First-principles data

We ran RPBE on an ultrathin sheet of CdBr₂ and found that its IP is 7.34 eV.
When unstrained CrSBr (orthorhombic layered van der Waals, Pmmn) is measured, the saturation moment per atom is 0.9167 μB (single crystal, in a saturating field, magnetization). We ran LDA on CrSBr (Pmmn) (+0.8% [001] uniaxial strain) and found that its total magnetic moment per atom is 1.00 μB/atom.
When CaZrGa₂Si₂ (Imm2) is calculated with PET-OMat-S (machine-learned potential), the average volume per atom is 19.2 Å³ per atom.
We ran PET-OMAD-S (machine-learned potential) on WMoN₂ (P3̄m1) and found that its incompressibility is 359 GPa.
We ran GGA-PBEsol on CdMnZnS₃ (Imm2) (under biaxial strain of -1.5% in the (001) plane) and found that its longest Zn–neighbour distance in the first coordination sphere is 2.329 angstrom and its strain perpendicular to the (001) plane is 1.970 %.
We ran HSE on BaAl₂TiO₆ (R32) and found that its calculated min. direct gap is 2.880 eV.
When Fe₃Co₂Ni (P3̄m1) is calculated with GGA-PBEsol, the ΔH_f is 0.03 eV atom⁻¹.
When AlBN2 (P-6m2) is calculated with PBE+D3(BJ) (remark: doubtful), the unit-cell parameter c is 6.766 angstrom.
We ran rev-vdW-DF2 on Sn₂TeS (P4/mmm) and found that its average volume per atom is 30.0 Å³ per atom.
We ran GGA-PBEsol on Al₃NPAs (P3m1) (under biaxial strain of -0.8% in the (0001) plane) and found that its energy difference ΔE with respect to the unstrained lattice is 1.162 meV per atom and its average of the two in-plane principal stresses (tension taken as positive) is -1.266 GPa.
When SnGeSi₂Se₈ (P3) is calculated with MACE-MPA-0 (machine-learned potential), the softest optical mode frequency at q = 0 (negative if unstable) is -87.45 1/cm.
We ran GGA-PBEsol on InGa₂AlSb₄ (Cm) (pressure: 3 GPa) and found that its unit-cell parameter a is 14.34 angstrom, its unit cell dimension b is 4.322 angstrom, its unit-cell parameter c is 7.470 angstrom, its theoretical density is 5.596 g/cm3, its average nearest-neighbour interatomic distance is 2.620 angstrom and its shortest bond length from In to its first coordination sphere is 2.729 angstrom.
When SnO2 (P42/mnm) is measured, the band gap is 3.7 eV (n-type). We ran HSE03 on SnO₂ (I4₁/amd) (fixed TiO₂ cell) and found that its calculated min. direct gap is 6.223 eV.
When YGaO3 (C2/m) is calculated with SevenNet-l3i5 (machine-learned potential) (remark: without LO-TO splitting), the top zone-centre optical mode is 674 1/cm.
When In₅AlN₆ (Cm) (+0.75% [100] uniaxial strain) is calculated with GGA-PBEsol, the energy difference ΔE with respect to the unstrained lattice is 0.381 meV per atom and the axial stress under uniaxial loading (tensile positive) is 1.230 GPa.
We ran PET-OMat-S (machine-learned potential) on MnFePt₂ (Pmmm) and found that its ΔH_f is -0.29 eV atom⁻¹.
We ran LDA on TiZr₂O₆ (Immm) (pressure: 10 GPa) and found that its longest Ti–neighbour distance in the first coordination sphere is 2.089 angstrom and its volume strain ε_V is -3.350 %.
When Hg4STe3 (Pmm2) is calculated with Stillinger-Weber (force field) (remark: without LO-TO splitting), the top zone-centre optical mode is 327 1/cm.
When an ultrathin sheet of GeSb₂SeTe₃ (uniaxially strained by -0.5% along a shortest lattice vector) is calculated with CHGNet 0.3.0 (machine-learned potential), the energy difference ΔE with respect to the unstrained lattice is 0.022 meV per atom and the 2D uniaxial stress σ (positive in tension) is -0.066 N/m.
When MnSnTa₂O₈ (C2/m) (ferromagnetically ordered) is calculated with r²SCAN (remark: doubtful: it includes the strain energy of another functional's geometry), the ΔH_f is -2.49 eV atom⁻¹.
When ZrCrCu₆ (Pmm2) is calculated with GGA-PBE (remark: doubtful), the average DOS within approximately ±0.2 eV of the Fermi level is 0.593 states/eV per atom and the highest spin moment of any atom is 3.191 Bohr magnetons.
When Mg₂HfZrO₆ (P4/mmm) is calculated with HSE, the calculated min. direct gap is 2.477 eV.
When Y2Mn2O7 (Fd-3m) is measured, the saturation moment per atom is 0.4818 μB (powder, 5 K, magnetization versus field). When Y2Mn2O7 (Fd-3m) (spins ferromagnetic) is calculated with TPSS, the total magnetic moment per atom is 0.55 μB/atom.
When In₃AlO₆ (R3) (under biaxial strain of +1.2% in the (0001) plane) is calculated with GGA-PBE, the energy difference ΔE with respect to the unstrained lattice is 3.496 meV per atom and the average of the two in-plane principal stresses (tension taken as positive) is 4.099 GPa.